Comparing methods with experiment: lattice constant c

SrCuP (P63/mmc). Calculations give 8.433 Å with PBEsol, 8.517 Å with r2SCAN, 8.357 Å with LDA and 8.557 Å with PBE. In the lab it is 8.376 Å (X-ray diffraction).

ErAl2Ge2 (P-3m1). Calculations give 6.676 Å with PBEsol. Measurements give 6.654 Å (trigonal CaAl2Si2-type, 300 K, powder XRD) and 6.67 Å (Al2CaSi2 type, X-ray powder Rietveld).

ThCr2Si2-type Co2TlS2 (I4/mmm). Calculations give 13.09 Å with PBE. Measurements give 12.956 Å (X-ray diffraction).

GdH3 (P63/mmc). Calculations give 6.579 Å with PBEsol. Experiment gives 6.71 Å (LaF3 type (tysonite)) and 6.69 Å (Na3As type).

Na4OI2 (I4/mmm). Calculations give 15.94 Å with r2SCAN, 15.88 Å with PBEsol and 16.05 Å with HSE06. Measurements give 15.94 Å (diffraction).

HfRuGe (P-62m). Calculations give 3.733 Å with r2SCAN. In the lab it is 3.726 Å.

LiDyS2 (R-3m). Calculations give 18.51 Å with PBE. Experiment gives 18.47 Å.

Sr3MgPtO6 (R-3c). Calculations give 11.23 Å with PBE and 11.01 Å with LDA. In the lab it is 11.117 Å (K4CdCl6 type, powder, X-ray Rietveld refinement) and 11.111 Å (293 K, diffraction).